Simulation summary

We ran DFT (r2SCAN) on monoclinic Ti3CrCN3 (Cm) (-3% uniaxial strain along [001], other dimensions held) and found that its average nearest-neighbor distance ⟨d_NN⟩ is 2.049 Å, its minimum distance from Ti to its nearest neighbors is 2.030 Å and its maximum distance from Ti to its first-shell neighbors is 2.160 Å. We ran DFT (PBE) on trigonal Ta2V2CN3 (P3m1) and found that its density is 10.92 g/cm³, its average nearest-neighbor distance ⟨d_NN⟩ is 2.119 Å, its lattice parameter a is 2.919 Å, its unit cell dimension c is 10.68 Å and its average V-site bond length (6 nearest neighbors) is 2.108 Å. In the lab, unstrained SnO2 (P42/mnm) shows a band gap of 3.5 eV (approximate). When anatase-type SnO2 (I41/amd) (on the lattice of ZrO2) is calculated with hybrid DFT (HSE06), the computed min. direct gap is 3.188 eV. When orthorhombic Ag3Cu3SnP (Pmm2) is calculated with DFT (PBE), the average DOS within approximately ±0.2 eV of the Fermi level is 0.239 states/eV per atom. When an atomically thin sheet of HfTaS2Se2 is calculated with DFT (r2SCAN), the work function φ is 5.1 eV. In experiments on unstrained WS2 (3R, R3m), the optical gap is 2.07 eV. We ran GFN1-xTB (tight binding) on 3R-WS2 (R3m) (-4.5% biaxial strain in the (0001) plane, other dimensions held) and found that its computed bandgap energy is 1.6 eV. When cubic PdAu (Fd-3m) is calculated with MACE-MPA-0 (machine-learned potential), the relative energy E_rel (reference: R-3m ordering) is -0.254 meV per atom. When trigonal In5GaSe5S (P3m1) (+3% uniaxial strain along [1-100]) is calculated with PBE+D3(BJ) (remark: doubtful: the gap is so narrow that the bands may be crossed or inverted), the computed bandgap energy is 0.1 eV. When an atomically thin sheet of InGaS2 is calculated with DFT (PBE), the in-plane ⟨Y_2D⟩ is 61.77 N/m. We ran PBE+SOC on hexagonal Sn2InN (P63/mmc) and found that its average DOS within approximately ±0.2 eV of the Fermi level is 0.359 states/eV per atom. When rhombohedral CdZnO2 (R3m) (+2% biaxial strain in the (0001) plane, other dimensions held) is calculated with DFT (PBE), the strain energy is 7.183 meV per atom and the average of the two in-plane principal stresses (tension taken as positive) is 4.006 GPa. When alpha-stannous oxide (P4/nmm) (-0.8% biaxial strain in the (001) plane) is calculated with PBE+D3(BJ), the average DOS within approximately ±0.2 eV of the Fermi level is 0.048 states/eV per atom, the strain energy is 1.395 meV per atom and the average of the two in-plane principal stresses (tension taken as positive) is -1.379 GPa. When orthorhombic Mo2S3Te (Imm2) (at 4 GPa) is calculated with PBE+D3(BJ), the maximum distance from Te to its first-shell neighbors is 2.687 Å and the relative change in volume ΔV/V_0 is -6.378 %. When orthorhombic GeSi3O8 (Immm) is calculated with DFT (PBE), the cell volume per atom is 8 A^3/atom. In the lab, In0.5Ga0.5N (alloy, wurtzite, P63mc) shows a band gap of 1.75 eV (film, 295 K, optical absorption). When tetragonal InGaN2 (P-4m2) (-2% biaxial strain in the (001) plane) is calculated with DFT (PBEsol), the computed bandgap energy is 0.3 eV. We ran DFT (PBE) on MnCdTe2 (R3m) (no spin) and found that its E − E_FM (FM-initialized reference) is 1809 meV per Mn atom. We ran DFT (PBEsol) on tetragonal KGeI2Br (P4/mmm) (remark: without LO-TO splitting) and found that its ω_max(Γ) is 77 cm-1. When vacancy-ordered double perovskite rubidium hexabromostannate (Fm-3m) (at 3 GPa) is calculated with SevenNet-0+D3(BJ) (machine-learned potential), the cell volume per atom is 29 A^3/atom. When monoclinic Ge2SeTe (Cm) (+1% biaxial strain in the (010) plane) is calculated with PBE0@PBE, the computed bandgap energy is 1.3 eV. We ran DFT (PBE) on cubic TiPtSi (F-43m) (-0.8% biaxial strain in the (001) plane) and found that its ε(0) is 23. When SnZnO2 (P4mm) is calculated with PBE0@PBE, the computed bandgap energy is 2.9 eV. When monoclinic NaAgLi2H8N4 (C2) (+1.2% uniaxial strain along [001]) is calculated with DFT (PBEsol), the direction-averaged hole mass m_h (harmonic mean) is 1.732 m₀, the strain energy is 0.008 meV per atom and the stress along the uniaxial loading direction (positive for tension) is 0.270 GPa. We ran PET-OMAD-S (machine-learned potential) on orthorhombic Ti2GaAl (Pmmm) and found that its min. optical phonon freq. at Γ (imag. as negative) is 144.3 cm-1. We ran DFT (PBEsol) on Al2AsSb (C222) (-4.5% uniaxial strain along [100]) and found that its strain energy is 9.510 meV per atom and its stress along the uniaxial loading direction (positive for tension) is -2.437 GPa.